First-principles data

Calculations on CoRhF₆ (R-3) with CHGNet 0.3.0 (machine-learned potential) yield a cell volume per atom of 12.9 Å³ per atom.
Calculations on Li₂MgCoF₆ (R3) with MACE-MPA-0 (machine-learned potential) yield a cell volume per atom of 10.8 Å³ per atom.
With PBEsol, we obtain for YRhSb (F-43m) a cell volume per atom of 22.5 Å³ per atom.
Calculations on Ga₈N₂As₃PSb₂ (C2) with PET-MAD-S 1.6 (machine-learned potential) yield a cell volume per atom of 20.1 Å³ per atom.
With SevenNet-l3i5 (machine-learned potential), we obtain for CaAg2In (P63/mmc) a cell volume per atom of 23.7 Å³ per atom.
With rigid-ion Morse (force field), we obtain for K2NiF4-type Sr₂TiO₄ a cell volume per atom of 13.8 Å³ per atom. When it is measured, the volume is 13.58 Å³/atom (diffraction).
Calculations on Cd₃SSeTe (P6₃mc) with Stillinger-Weber (force field) yield a cell volume per atom of 28.6 Å³ per atom.
With PBEsol, we obtain for Sr₆MgAg (I4/mmm) a cell volume per atom of 41.6 Å³ per atom.